DFT results

At the r2SCAN0 level, Heusler Ni2VGa shows a V/N of 12.6 Å^3/atom. As measured, it has a volume of 12.23 Å³/atom (diffraction).
According to vdW-DF2, monazite-type SrSeO4 has a computed energy gap of 3.07 eV.